{"formula": "TiCrNiAl intermetallic", "sg": "F-43m", "xc": "LDA", "volume [Å³/atom]": 12.4}
{"formula": "YCdAsSe", "sg": "R3m", "xc": "vdW-DF-cx", "energy of formation [eV/atom]": -0.74}
{"formula": "Ba₂H₂O₂ClBr", "sg": "P3m1", "xc": "SevenNet-0 (machine-learned potential)", "volume [Å³/atom]": 23.9}
{"formula": "sodium rubidium rhodium chloride (Na₂RbRhCl₆)", "sg": "R3", "xc": "optB88-vdW", "calculated smallest direct gap [eV]": 1.870}
{"formula": "BiTeF", "sg": "P3m1", "xc": "LDA", "remark": "doubtful: it relaxed to a cell whose proportions differ from the given one's by over 8%", "volume [Å³/atom]": 23.0}
{"formula": "Zn₃PbS₂Se₂", "sg": "Pm", "xc": "GGA-PBEsol", "static permittivity": 12.1}
{"formula": "GeSi₃C₆", "sg": "Cm", "case": "P = 15 GPa", "xc": "PET-OMAD-S (machine-learned potential)", "remark": "without LO-TO splitting", "top optical phonon [cm-1]": 1104}
{"formula": "Bi4P2Se3", "sg": "P-3m1", "xc": "DSH", "calculated band gap [eV]": 0.51}
{"formula": "Lu₃CoNi₂ intermetallic", "sg": "P4/mmm", "xc": "MACE-MPA-0 (machine-learned potential)", "highest zone-centre vibration of the computed cell [cm⁻¹]": 149.2}
{"formula": "SnSiO₄", "sg": "P2/c", "xc": "rigid-ion Morse (force field)", "bulk modulus [GPa]": 123}
{"formula": "NaGeAs", "sg": "R3m", "xc": "N12", "volume [Å³/atom]": 23.2}
{"formula": "Mg2Sc2S2Se3", "sg": "P-3m1", "xc": "DD-RSH-CAM", "calculated smallest direct gap [eV]": 3.276}
{"formula": "barium indium oxide (Ba₃In₄O₉)", "sg": "R32", "xc": "r²SCAN", "remark": "doubtful", "hole mass (harmonic mean over directions) [m_e]": 1.602}
{"formula": "NbRuCN", "sg": "Amm2", "xc": "HSE", "volume [Å³/atom]": 10.4}
{"formula": "Ti₃Ir intermetallic", "sg": "Fm-3m", "measured": "Ti3Ir (Pm-3n): volume 15.71 Å³/atom (diffraction)", "xc": "r²SCAN-L", "remark": "doubtful: the cells may be in different spin or electronic states, so their differences needn't come from the stated change", "volume [Å³/atom]": 15.5}
{"formula": "lanthanum indium selenide (LaInSe₂)", "sg": "Pmn2₁", "xc": "LDA", "volume [Å³/atom]": 25.4}
{"formula": "SrGeSb₂O₈", "sg": "C2/m", "xc": "CAM-B3LYP", "bulk modulus [GPa]": 54}
{"formula": "zinc sulfide (ZnS)", "sg": "P3m1", "case": "+2% (10-10) biaxial strain, out-of-plane dimension fixed", "measured": "unstrained ZnS (sphalerite, F-43m): band gap 3.6 eV", "xc": "HSE", "calculated band gap [eV]": 3.05}
{"formula": "In₂GaAs₂Bi", "sg": "Cm", "xc": "PET-OMAD-S (machine-learned potential)", "shear modulus (Hill average) [GPa]": 20.84, "Young's modulus (Hill average) [GPa]": 54.57, "Poisson's ratio (Hill average)": 0.309, "longitudinal speed of sound in a polycrystal [km/s]": 3.469, "transverse speed of sound in a polycrystal [km/s]": 1.824, "elastic Debye temperature [K]": 197.5}
{"formula": "K2PbGeBr6", "sg": "R3", "case": "at 6 GPa", "xc": "GGA-PBEsol", "remark": "without LO-TO splitting", "top optical phonon [cm-1]": 202}
{"formula": "Ru₂LaSiAs", "sg": "I4mm", "xc": "HSE", "density of states within about 0.2 eV of the Fermi level [states/eV per atom]": 0.330, "shear modulus (Hill average) [GPa]": 93.91, "Young's modulus (Hill average) [GPa]": 229.3, "elastic constant C11 [GPa]": 295.2, "elastic constant C12 [GPa]": 106.6, "elastic constant C13 [GPa]": 75.58}
{"formula": "lead tin telluride (Pb₄SnTe₅)", "sg": "R-3m", "case": "(0001) plane strained biaxially by -3%", "xc": "rev-vdW-DF2", "energy relative to the unstrained cell [meV/atom]": 12.08, "mean in-plane stress, positive in tension [GPa]": -1.879}
{"formula": "tin lead silicide (Sn₂PbSi)", "sg": "R3m", "xc": "HSE", "volume [Å³/atom]": 32.4}
{"formula": "Pb₄P₂IBr", "sg": "P2/m", "xc": "HSE", "calculated band gap [eV]": 0.00}